{"formula": "trigonal ZrWS3Se", "sg": "P3m1", "xc": "PBE+D3(BJ)", "volume per atom [Å³ per atom]": 20.0}
{"formula": "monoclinic ordered Si0.125Ge0.875", "sg": "Cm", "case": "-2% (010) biaxial strain", "xc": "Tersoff (force field)", "volume per atom [Å³ per atom]": 21.6}
{"formula": "CuAu-ordered GaAs0.5Sb0.5", "case": "-2.4% (001) biaxial strain", "xc": "DFT (PBEsol)", "volume per atom [Å³ per atom]": 25.1}
{"formula": "cristobalite-like BPO4", "case": "-2% (001) biaxial strain", "xc": "PBE+D3(BJ)", "volume per atom [Å³ per atom]": 10.3, "measured": "unstrained BPO4 (I-4): volume 10.38 Å³/atom (diffraction)"}
{"formula": "MoSSe", "sg": "P63mc", "xc": "DFT-LDA", "volume per atom [Å³ per atom]": 18.2}
{"formula": "Sr2HfZrO6", "sg": "I4/m", "case": "-1% biaxial strain in the (110) plane", "xc": "MACE-MPA-0+D3(BJ) (machine-learned potential)", "volume per atom [Å³ per atom]": 13.7}
{"formula": "rutile SnO2", "sg": "P42/mnm", "case": "+1.5% uniaxial strain along [001]", "xc": "CHGNet 0.3.0+D3(BJ) (machine-learned potential)", "volume per atom [Å³ per atom]": 12.4, "measured": "unstrained SnO2 (P42/mnm): volume 11.92 Å³/atom (diffraction)"}
{"formula": "monoclinic cadmium indium gallium oxide Cd4InGaO6", "sg": "P2/m", "xc": "DFT (PBEsol)", "volume per atom [Å³ per atom]": 13.0}
{"formula": "rhombohedral sodium manganese oxide NaMn4O8", "sg": "R-3m", "xc": "DFT (PBEsol)", "volume per atom [Å³ per atom]": 12.2}
{"formula": "rhombohedral indium gallium aluminum phosphide InGa3AlP5", "sg": "R3m", "case": "+0.75% (0001) biaxial strain", "xc": "PET-OMat-S (machine-learned potential)", "volume per atom [Å³ per atom]": 22.2}
{"formula": "trigonal Nb2Zr4C3N3", "sg": "P-3m1", "case": "+3.6% strain applied along the [11-20] axis", "xc": "PET-OMat-S (machine-learned potential)", "volume per atom [Å³ per atom]": 12.3}
{"formula": "AlBN2", "sg": "P3m1", "xc": "PET-OMat-S (machine-learned potential)", "volume per atom [Å³ per atom]": 8.3}
{"formula": "rhombohedral SnSi6C7", "sg": "R3m", "case": "-2% (11-20) biaxial strain", "xc": "DFT (PBE)", "volume per atom [Å³ per atom]": 10.9}
{"formula": "orthorhombic aluminum indium zirconium nitride AlInZr2N4", "sg": "Cmmm", "xc": "DFT (PBEsol)", "volume per atom [Å³ per atom]": 11.5}
{"formula": "C15 V2Ta", "xc": "AM05", "volume per atom [Å³ per atom]": 14.7, "measured": "volume 15.29 Å³/atom (diffraction)"}
{"formula": "tetragonal GaCuBTe4", "sg": "I-4", "case": "-3% strain applied along the [001] axis", "xc": "AM05", "volume per atom [Å³ per atom]": 25.6}